DFT results

[r2SCAN+U] Sr5Ca3Mn7TiO24 (Cm): number of 3d electrons per manganese atom in filled states = 4.8, occupied Mn 3d band centre relative to the VBM = -4.24 eV, number of 3d electrons per titanium atom in filled states = 2.0, occupied Ti 3d band centre relative to the VBM = -3.53 eV, number of 2p electrons per oxygen atom in filled states = 5.1, occupied O 2p band centre relative to the VBM = -2.45 eV
[r2SCAN meta-GGA] Ca6Zn5Al (Cmmm): imaginary part of the dielectric constant due to interband transitions at 3 eV = 6.2, imaginary part of the dielectric constant due to interband transitions at 5 eV = 4.0
[r2SCAN meta-GGA] CaY2MgAu4 (R-3m): bare Drude plasma energy = 4.78 eV, minimum unscreened plasma energy over polarizations = 4.68 eV, lowest plasmon excitation energy = 11.61 eV, plasmonic quality factor −ε1/ε2 at 633 nm = 1.2, solar absorptivity of the opaque material = 31 %, luminous transmittance T_lum for a 10 nm thin film = 53 %
[r2SCAN+rVV10] La4NSe2S (P2/m): number of 5d electrons per lanthanum atom in filled states = 1.8, La 5d-band center vs. EF (occupied states) = -2.86 eV, number of 4f electrons per lanthanum atom in filled states = 0.2, La 4f-band center vs. EF (occupied states) = -2.50 eV, number of 2p electrons per nitrogen atom in filled states = 4.0, N 2p-band center vs. EF (occupied states) = -2.83 eV
[r2SCAN meta-GGA] LiErSn (P6_3mc): mean atomic volume = 22.5 A^3/atom
[r2SCAN meta-GGA] Rh7Pd (Fm-3m): Fermi-level DOS projected onto Rh 4d orbitals (per eV per Rh atom) = 1.45, Fermi-level DOS projected onto Pd 4d orbitals (per eV per Pd atom) = 1.27
[r2SCAN+rVV10] C8N4S3 (P21/c): average Bader volume of C = 9.3 Å³, average Bader volume of N = 20.3 Å³, average Bader volume of S = 24.8 Å³
[r2SCAN meta-GGA] TlAg6F12 (R-3): hole eff. mass (ab plane) = 8.4 m0, hole eff. mass (c direction) = 7.1 m0
[r2SCAN meta-GGA] Mg3Ag (P6_3/mmc): interband ε2 averaged over 800–2500 nm = 34
[r2SCAN meta-GGA] VW2Mo2 (R-3m): ρλ product along the least favorable axis = 8.86 ×10⁻¹⁶ Ω m²
[r2SCAN meta-GGA] Pd2TiAl (P4/mmm): real part ε1 of the complex permittivity for 633 nm light = -2.8, dielectric loss factor ε″ at 633 nm wavelength = 13
[r2SCAN meta-GGA] Fe7Co2 (P-3m1): elastic stiffness constant C11 = 342 GPa, elastic stiffness constant C12 = 133 GPa, elastic stiffness constant C13 = 109 GPa, elastic stiffness constant C33 = 370 GPa, elastic stiffness constant C44 = 90.4 GPa, elastic stiffness constant C14 = -27.5 GPa
[r2SCAN+rVV10] RbKPdCl4 (Pmmm): energy offset between the first and second valence bands = 0.00 eV
[r2SCAN meta-GGA] ullmannite (NiSbS) (remark: metallic, and in good metals electrons carry most of the heat): K/μ = 1.80, longitudinal wave speed cL = 5.12 km/s, transverse acoustic velocity = 2.90 km/s, average acoustic velocity = 3.22 km/s, Debye temperature θD = 370 K, κph,min = 0.90 W m⁻¹ K⁻¹; vs experiment: Debye temperature = 310 K (calorimetric, low-temperature heat capacity)
[r2SCAN+rVV10] C14H12N2O (P-1): electron effective mass = 6.10 m0
[r2SCAN meta-GGA] UAuSn (P6_3/mmc): Fermi-level DOS projected onto U 6d orbitals (per eV per U atom) = 0.33, Fermi-level DOS projected onto U 5f orbitals (per eV per U atom) = 0.45, Fermi-level DOS projected onto Au 5d orbitals (per eV per Au atom) = 0.054, Fermi-level DOS projected onto Sn 5s orbitals (per eV per Sn atom) = 0.007, Fermi-level DOS projected onto Sn 5p orbitals (per eV per Sn atom) = 0.14